formula	space group	case	method	lowest zone-centre optic mode frequency (negative when imaginary) [cm⁻¹]	mean clamped-ion dielectric constant	measured
rhombohedral LaAlO3	R-3c	at 3 GPa	DFT-PBEsol	26.50	4.762	LaAlO3 (perovskite, R-3c) at ambient pressure: electronic permittivity = 4.51 (single crystal, FTIR reflectivity with factorized TO-LO fit)